We ran a fit to the RPA's screening (on r²SCAN's bands) on ilmenite-type LiAsO3 (space group R-3) and found that its inverse range of the screening is 1.45 Å⁻¹.
When LiZnPS4 (space group I-4) is calculated with r²SCAN+rVV10, the volume is 21 Å³ per atom. In experiments on it, the volume is 20.96 Å³/atom (diffraction).
When the (0001) face of gallium(III) selenide (space group P-3m1, No. 164) is calculated with r²SCAN+rVV10, the surface energy is 0.1 J/m².
We ran r2SCAN on the silver gold aluminum oxide Ag7AuAl8O16 (space group P-6m2, No. 187) and found that its electronic permittivity by r2SCAN is 5.47.